DFT results

formula & symmetry & system & functional & remark & result & observed \\
\hline
In$_3$Se$_2$S & - & nanosheet & PBE & - & calculated energy gap 1.47 eV & - \\
2H-tungsten diselenide & - & - & rVV10 & - & average volume per atom 21.3 Å³ per atom & volume 20.26 Å³/atom (diffraction) \\
orthorhombic Ho$_2$Eu$_2$C$_5$ & Pbam, #55 & - & PBE+U & - & a-axis lattice constant 6.675 Å; lattice constant b 12.81 Å; c-axis lattice parameter 3.754 Å & - \\
tetragonal Ni$_6$SiS$_2$ & I4mm, #107 & with the lattice vectors of Ni$_6$SiSe$_2$ & PBEsol & - & average nearest-neighbor distance ⟨d$_{NN}$⟩ 2.291 Å; mean distance between the S site and its first-shell neighbors 2.342 Å & - \\
CdSeO4 & Cmcm & on the lattice of MgSeO4 & CHGNet 0.3.0 (machine-learned potential) & - & wavenumber of the lowest-lying optical phonon at the Brillouin zone centre (negative if imaginary) -75.23 cm-1 & - \\
FeCoPtNi & Pmmm & -2% biaxial strain in the (001) plane & PBE & - & near-Fermi-level density of states (DOS, window half-width ≈ 0.2 eV) 0.681 states/eV per atom; average v$_F$ 3.825 10⁵ m/s; spin polarization around the Fermi energy -39.77 %; maximum site-projected spin moment 2.871 Bohr magnetons; elastic strain energy 10.76 meV per atom; average in-plane stress (tensile positive) -6.903 GPa & - \\
tetragonal Ba$_3$HfSn$_2$O$_9$ & P4/mmm, #123 & - & r2SCAN & - & average volume per atom 14.2 Å³ per atom & - \\
GaTe & - & sheet, +1.5% biaxial strain in its plane & PET-OMat-S (machine-learned potential) & - & elastic strain energy 3.491 meV per atom; mean in-plane 2D stress (positive = tensile) 0.968 N/m & - \\
LiAlO2 & P41212 & +1.6% biaxial strain in the (001) plane & PBE & - & calculated energy gap 4.37 eV & - \\
orthorhombic NaNiVO$_4$ & Cmcm, #63 & - & rev-vdW-DF2 & doubtful: it includes the strain energy of another functional's geometry & formation enthalpy -1.93 eV/atom & - \\
fluorite-type chromium dioxide & Fm-3m, #225 & - & PW91 & doubtful: it includes the strain energy of another functional's geometry & formation enthalpy -1.75 eV/atom & CrO2 (P42/mnm): formation enthalpy -598 kJ/mol (298 K) \\
tetragonal HgZn & P4/mmm, #123 & - & LDA & - & calculated energy gap 0.00 eV & - \\
orthorhombic TiGeSi$_2$O$_8$ & Immm, #71 & +2% (100) biaxial strain & LDA & - & m$_h$* (harmonic average over directions) 1.657 m₀ & - \\
rhombohedral CsAuC$_2$N$_2$ & R-3, #148 & - & PBEsol & - & formation enthalpy -0.04 eV/atom & - \\
SnSSe & - & nanosheet, with the lattice vectors of TiSSe & HSE06 & - & calculated lowest direct band-gap energy E$_{dir}$ 2.024 eV & - \\
trigonal GeSiO$_4$ & P-3m1, #164 & at 2 GPa & PBE & doubtful & average volume per atom 19.3 Å³ per atom & - \\
trigonal selenium & P3$_2$21, #154 & at 0.5 GPa & PBE+D3(BJ) & - & a-axis lattice constant 4.016 Å; c-axis lattice parameter 5.142 Å; ρ 5.477 g/cm³; average nearest-neighbor distance ⟨d$_{NN}$⟩ 2.449 Å; shortest Se–X distance (X in the first shell) 2.449 Å; longest Se–neighbour distance in the first coordination sphere 2.449 Å & Se (gray (hexagonal), P3121) at ambient pressure: a = 4.36, c = 4.95 Å; Se (gray (metallic), hexagonal, P3121) at ambient pressure: density 4.81 g/cm³ (293 K) \\
rhombohedral Sc$_5$Y$_2$N$_7$ & R-3m, #166 & - & PET-MAD-S 1.6 (machine-learned potential) & - & arithmetic mean of the Voigt and Reuss shear moduli 147.3 GPa; polycrystalline Young's modulus (Hill) 344.6 GPa; elastic constant C$_{11}$ 363.6 GPa; elastic constant C$_{12}$ 79.28 GPa; elastic constant C$_{13}$ 73.36 GPa; elastic constant C$_{33}$ 388.3 GPa & - \\
MgY2Te4 & P-6m2 & +2% biaxial strain in the (0001) plane & LDA & - & average volume per atom 39.3 Å³ per atom & - \\
WMo3Se2Te6 & P3m1 & +0.75% uniaxial strain along [0001] & rVV10 & - & average volume per atom 25.4 Å³ per atom & - \\
rhombohedral InBAsSb & R3m, #160 & - & PBE & - & formation enthalpy 0.16 eV/atom & - \\
hexagonal GaSc$_5$N$_6$ & P-6m2, #187 & - & LDA & - & electron band mass 0.52 m₀ & - \\
orthorhombic WMnO3F2 & No. 63 & - & r2SCAN & - & net spin moment 0.00 μ_B/atom & - \\
tetragonal Ge1 Mg2 S4 Zn1 & P4mm & +3% shear strain between [100] and [001] & LDA & doubtful: the cells may differ in a second way, such as a distortion that only some of them made, so their differences needn't come from the stated change & near-Fermi-level density of states (DOS, window half-width ≈ 0.2 eV) 0.049 states/eV per atom; elastic strain energy 2.121 meV per atom & - \\